Computed values

Task: estimate the DFT (r2SCAN) result for the (131) facet of Fe$_{5}$Pt intermetallic in Cmmm, No. 65.
Answer: work function Φ 4.83 eV

Task: estimate the DFT (r2SCAN) result for CaLa$_{12}$Ni$_{6}$ intermetallic in Im$\bar{3}$, No. 204 (remark: the magnetic order is undecided).
Answer: magnetization M 0.09 μB/atom

Q: What does DFT (r2SCAN) give for Hf$_{3}$CN$_{2}$ in P$\bar{3}$m1, No. 164?
A: The density ρ is 13.39 g/cm³, the energy relative to the most stable decomposition products is 19 meV atom⁻¹, the cohesive energy is 7.77 eV atom⁻¹ and the total density of states (TDOS) at E$_{F}$ is 0.26 per eV per atom.

Task: estimate the r²SCAN+rVV10 result for ordered LiSn$_{0.5}$Si$_{0.5}$S$_{2}$ in I$\bar{4}$2m, No. 121.
Answer: elongation of the Wulff shape 1, equilibrium morphology flatness 1.04, average surface energy of the equilibrium crystal shape 0.428 J m⁻² and energy of formation of a 5 nm nanocrystal -0.947 eV atom⁻¹

Task: estimate the DFT (r2SCAN) result for CuSi$_{31}$B$_{16}$P$_{16}$ in C2, No. 5.
Answer: average volume per atom 15.2 Å^3/atom

Task: estimate the DFT (r2SCAN) result for Ni$_{2}$MnGa intermetallic in I4/mmm, No. 139.
Answer: formation energy -0.39 eV atom⁻¹
Measurements on Ni2MnGa (Fm-3m) find a formation enthalpy of -119.2 kJ/mol, or -0.3089 eV/atom (298 K, direct reaction calorimetry).

Q: What does r²SCAN+rVV10 give for Sr$_{2}$Mg$_{12}$Pd$_{7}$ intermetallic in P$\bar{6}$, No. 174?
A: The average volume per atom is 20.2 Å^3/atom.

Task: estimate the DFT (r2SCAN) result for MnNi12Sb3 in P4/mmm.
Answer: shear modulus 79 GPa and Young's modulus of elasticity 208 GPa

Task: estimate the DFT (r2SCAN) result for CoTa2O6 in P42/mnm.
Answer: average volume per atom 11.4 Å^3/atom
Experiment gives it a volume of 11.43 Å³/atom (diffraction).

Task: estimate the DFT (r2SCAN) result for the (130) surface of Ni5O4(AsO4)2 in C2/m.
Answer: work function Φ 5.96 eV

Task: estimate the DFT (r2SCAN) result for a neutral Mg vacancy in rock-salt MgSe in Fm-3m (Mg-rich).
Answer: formation enthalpy 4.87 eV

Task: estimate the DFT (r2SCAN) result for the (100) facet of niobium telluride NbTe$_{4}$ in P4/mcc, No. 124 (slab: large).
Answer: meta-GGA (r2SCAN) adsorption energy for *H 0.29 eV, meta-GGA (r2SCAN) adsorption energy for *N 2.18 eV and E$_{ads}$(H) − E$_{ads}$(N) (r2SCAN) -1.89 eV